Computed values

Compound & Space group & measured & Theory & Result \\
\hline
KN3 & C2/m, #12 & KN3 (I4/mcm): volume 16.62 Å³/atom (diffraction) & r²SCAN+rVV10 & mean atomic volume 16 A^3/atom \\
SnHf2N4 & Fd-3m, #227 & - & r²SCAN+rVV10 & density 9.58 g/cc; energy of cohesion 6.44 eV atom⁻¹; density of states at the Fermi level 0.00 per eV per atom \\
Sn2Hg3Cs2 & I2_13, #199 & - & PBE & density 5.77 g/cc; ΔE vs. competing phases 47 meV/atom; energy of cohesion 1.40 eV atom⁻¹ \\
Cr3AlB4 & Pmmm & - & r²SCAN & computed bandgap 0.0 eV \\
ZrNiGe & R3m & - & PBE & computed bandgap 0.0 eV \\
Mg10Ba3Cs4P10 & I4/mmm, #139 & - & LAK & magnetic moment 0.0 Bohr magnetons per atom \\
U4Ge2C3 & P4/mmm, #123 & - & PBE & computed bandgap 0.0 eV \\
Ti2Sb & I4/mmm, #139 & - & r²SCAN & maximum atomic magnetic moment μ_max 0.58 μB; magnetisation μ_0M 0.00 T; abs(P(E_F)) 0.0 %; energy of the lowest non-ferromagnetic order relative to the ferromagnetic state -14 meV per magnetic atom \\